formula & space group & case & expt. & method & remark & result \\
\hline
C15 TiCo$_{2}$ & No. 227 & [001] axis strained uniaxially by -1.5% & - & DFT-PBE & - & calculated bandgap energy 0.0 eV \\
Pb$_{2}$Ga$_{2}$Te$_{5}$ & No. 8 & - & - & DFT-PBEsol & - & calculated bandgap energy 0.0 eV \\
copper tungstate (CuWO$_{4}$) & No. 2 & [010] axis strained uniaxially by +0.5% & unstrained CuWO4 (P-1): volume 11.02 Å³/atom (diffraction) & MACE-MPA-0 (machine-learned potential) & - & average volume per atom 12 A^3/atom \\
antimony sulfide (Sb$_{2}$S$_{3}$) & No. 12 & - & Sb2S3 (Pnma): formation enthalpy -157.7 kJ/mol (298 K) & PBEsol+D3 & doubtful: it includes the strain energy of another functional's geometry & formation enthalpy -0.4 eV per atom \\
CaPbSe$_{2}$ & No. 166 & - & - & DFT-PBEsol & - & C$_{13}$ 39.95 GPa; C$_{33}$ 83.53 GPa; C$_{44}$ 43.64 GPa; VRH Poisson's ratio 0.260; v$_{L}$ (polycrystal) 3.868 km/s; shear sound speed (polycrystalline) 2.203 km/s \\
B2 AlRu & - & [111] axis strained uniaxially by -1% & - & DFT-PBEsol & - & lowest optical phonon frequency at Γ (imaginary shown as negative) 320.1 cm⁻¹ \\
ordered Hf$_{0.5}$Zr$_{0.5}$TeSe & - & two-dimensional crystal, biaxial in-plane strain ε = -0.8% & - & DFT-PBE & doubtful & work function φ 4.9 eV \\
AgPdAl$_{2}$ & No. 225 & - & - & DFT-PBE & - & average volume per atom 15 A^3/atom \\
KTiZr2O6 & P4/mmm & - & - & DFT-PBEsol & - & density ρ 4.571 g/cc; average nearest-neighbor distance 2.169 Å; length of lattice vector a 4.033 Å; c-axis lattice parameter 8.162 Å; ⟨d$_{NN}$⟩ (Ti site, 12-fold coordination) 2.662 Å \\
ordered LiMg$_{0.5}$Hg$_{0.5}$ & No. 225 & - & - & PBE+SOC & - & calculated bandgap energy 0.0 eV \\
YSc$_{2}$N$_{3}$ & No. 12 & (100) plane strained biaxially by +2% & - & DFT-PBE & - & average volume per atom 13 A^3/atom \\
VSeTe & - & sheet, +1.5% uniaxial strain in its plane, at right angles to a shortest lattice vector & - & DFT-PBEsol & doubtful & work function φ 5.3 eV \\
Li$_{2}$FeCoO$_{4}$ & No. 12 & - & - & AM05 & - & highest spin moment of any atom 3.770 Bohr magnetons \\
tin monoxide (SnO) & - & isolated sheet & - & DFT (LDA) & - & VBM depth below vacuum 5.7 eV \\
W2MoS6 & - & sheet & - & DFT-PBEsol & - & hole conductivity effective mass (directional harmonic mean) 0.460 m₀ \\
AgCuF$_{4}$ & No. 14 & +2.4% shear, axes [001] and [010] & - & PBE+D3(BJ) & doubtful & first-shell F bond distance (max.) 1.869 Å \\
2H-tin disulfide & - & (0001) plane strained biaxially by +1.6% & - & PBE+D3(BJ) & - & hole conductivity effective mass (directional harmonic mean) 0.435 m₀; E(ε) − E(0) 5.030 meV/atom; mean in-plane stress σ$_{∥}$ (positive = tensile) 2.183 GPa \\
Ba$_{2}$SnTiO$_{6}$ & No. 25 & - & - & SevenNet-l3i5+D3(BJ) (machine-learned potential) & - & average volume per atom 14 A^3/atom \\
GdIrGe & Pnma & - & - & PBE+U & - & formation enthalpy -0.9 eV per atom \\
ordered Ge$_{1.5}$Si$_{1.5}$N$_{4}$ & No. 174 & (0001) plane strained biaxially by +0.75% & - & DFT-PBE & - & average electron effective mass 0.35 m₀ \\
BeCd2HgTe4 & Pmm2 & - & - & GLLB-SC & - & hole conductivity effective mass (directional harmonic mean) 0.217 m₀ \\
14H-silicon carbide & No. 156 & (0001) plane strained biaxially by -0.8% & unstrained SiC (α, wurtzite, P63mc): electron mass 0.6 m_e & GFN1-xTB (tight binding) & - & average electron effective mass 0.64 m₀ \\
ordered Mg$_{0.5}$Zn$_{0.5}$O & No. 160 & (0001) plane strained biaxially by -0.8% & - & DFT-PBEsol & - & ε$_{⊥}$ (normal to the (0001) plane) 0.601 % \\
ordered HgS$_{0.625}$Se$_{0.375}$ & No. 156 & [0001] axis strained uniaxially by +0.8% & - & PET-OMAD-S (machine-learned potential) & - & average volume per atom 27 A^3/atom \\
KMgBiH6 & P3m1 & - & - & DFT-PBEsol & - & average volume per atom 15 A^3/atom \\
Zn$_{6}$S$_{2}$Se$_{3}$Te & No. 156 & - & - & DFT-PBE & - & calculated bandgap energy 0.5 eV \\
Mg3ZnO4 & P4/mmm & - & - & DFT-PBE & - & calculated min. direct gap 3.347 eV \\
iron chromium sulfide (FeCr$_{2}$S$_{4}$) & No. 227 & - & saturation moment per atom 0.2686 μB (normal spinel, single crystal, 4.2 K, SQUID magnetometry) & DFT-PBEsol & - & magnetization M 0.3 Bohr magnetons per atom \\
Ca2Mg4SbBi3 & P3m1 & on the lattice of Ca2Mg4AsBi3 & - & DFT (r2SCAN) & - & calculated min. direct gap 1.580 eV \\
Ga$_{2}$AlP$_{2}$Sb & No. 44 & - & - & PET-MAD-S 1.6 (machine-learned potential) & - & average volume per atom 23 A^3/atom \\
InGa$_{5}$N$_{6}$ & No. 8 & (001) plane strained biaxially by -1% & - & DFT-PBEsol & - & length of lattice vector a 11.84 Å; length of lattice vector b 3.200 Å; c-axis lattice parameter 7.777 Å; density ρ 6.394 g/cc; average nearest-neighbor distance 1.950 Å; distance from nitrogen to the closest atom in its first coordination shell 1.910 Å \\
PdIn & No. 221 & pressure: 3 GPa & - & DFT-PBE & - & density of states within about 0.2 eV of the Fermi energy 0.369 states/eV per atom; mean Fermi speed 9.581 10⁵ m/s \\